## Co2 Mg1 O3 (P3m1)
AM05+U results
largest spin moment on one atom: 2.736 μB

## Cu1 N2 Rb1 V1 (P-4m2)
HSE results
largest spin moment on one atom: 1.086 μB

## Cr1 Li1 O4 P1 (Pnma)
PBE+U results
largest spin moment on one atom: 3.750 μB

## Cr1 H1 O2 (Pm), +1.2% [001] uniaxial strain
RPBE results
largest spin moment on one atom: 2.732 μB

## KNaMnF6 (P321)
r²SCAN results
largest spin moment on one atom: 2.830 μB

## F1 Mn2 P1 (R-3m)
GGA-PBE results
largest spin moment on one atom: 3.812 μB

## ordered MnSe0.5Te0.5 (P-6m2), biaxial ε_∥ = -0.8%, (0001) plane
rev-vdW-DF2 results
largest spin moment on one atom: 3.918 μB

## Al2 Mn3 O6 (Cm)
r²SCAN results
largest spin moment on one atom: 4.350 μB

## PbFe2O4 (Cc), +1.5% shear strain between [010] and [001]
LDA results
largest spin moment on one atom: 3.695 μB

## Hf1 O8 V3 (P-4m2)
GGA-PBE results
largest spin moment on one atom: 0.949 μB

## Co2TlF6 (P1)
PBE+U results
largest spin moment on one atom: 2.800 μB

## Eu2Zn15Ge2 (R-3m)
PBE+U results
largest spin moment on one atom: 6.710 μB

## CsMnI3 (P63/mmc)
TPSS results
largest spin moment on one atom: 4.503 μB
expt.: ordered moment = 3.7 μB (powder, for Mn, neutron diffraction)

## rhodochrosite (MnCO3) (R-3c), -1.5% (10-10) biaxial strain, out-of-plane dimension fixed
r²SCAN results
largest spin moment on one atom: 4.546 μB
energy relative to the unstrained cell: 3.971 meV/atom
mean in-plane stress, positive in tension: -4.096 GPa
expt.: unstrained MnCO3 (calcite, R-3c): ordered moment = 5 μB (for Mn)

## Cr1 Cu1 S4 Sn1 (Imma)
GGA-PBEsol results
largest spin moment on one atom: 2.510 μB

## Sr3Co2O5Cl2 (I4/mmm), +1.5% uniaxial strain along [110]
LDA results
remark: doubtful
largest spin moment on one atom: 1.461 μB

## Co1 O2 Sn1 (Pmmm)
RPBE results
largest spin moment on one atom: 2.129 μB

## Fe1 Hf1 Mn3 Ti1 (P63/mmc)
GGA-PBE results
largest spin moment on one atom: 0.000 μB

## spinel MnRh2O4, biaxial ε_∥ = +2.4%, (001) plane
PW91 results
largest spin moment on one atom: 4.338 μB

## Mn3 Ni1 O7 Si1 (P63)
r²SCAN results
largest spin moment on one atom: 4.170 μB

## Cu1 Mn2 Ni1 Ti8 (P4/mmm)
GGA-PBE results
largest spin moment on one atom: 0.010 μB

## Fe3 K2 O6 Pd1 (R-3m)
PBE+U results
largest spin moment on one atom: 3.730 μB

## Cs2 F4 Ni1 (I4/mmm)
PBE+U results
largest spin moment on one atom: 1.830 μB

## CdVO3 (P4mm), on the lattice of PbVO3
HSE results
largest spin moment on one atom: 0.702 μB

## Fe7 Gd6 Pt16 (Fm-3m)
PBE+U results
largest spin moment on one atom: 6.970 μB

## F10 O1 Rb2 V2 (P2/c)
r²SCAN results
largest spin moment on one atom: 0.000 μB

## Cr1 F3 (R-3c), in the ferromagnetic phase
GGA-PBEsol results
largest spin moment on one atom: 2.723 μB
expt.: Cr1 F3 (R-3c): ordered moment = 3 μB (for Cr, 4.2 K)

## Cr1 I1 O1, 2D slab
PBE+U results
remark: not the ground state
largest spin moment on one atom: 3.103 μB

## Cr1 O1 (P42/mmc), biaxial ε_∥ = -0.8%, (001) plane
r²SCAN results
largest spin moment on one atom: 3.386 μB
energy relative to the unstrained cell: 0.970 meV/atom
mean in-plane stress, positive in tension: -1.430 GPa

## Fe3 Na1 Si2 (Imma)
GGA-PBE results
largest spin moment on one atom: 1.960 μB

## MnGa2O4 (Fd-3m)
LDA+U results
largest spin moment on one atom: 4.430 μB
expt.: ordered moment = 3.6 μB (spinel, for Mn, Mn2+ on tetrahedral A sites, neutron diffraction)

## Sr2HfRuO6 (C2/m)
HSEsol results
largest spin moment on one atom: 1.208 μB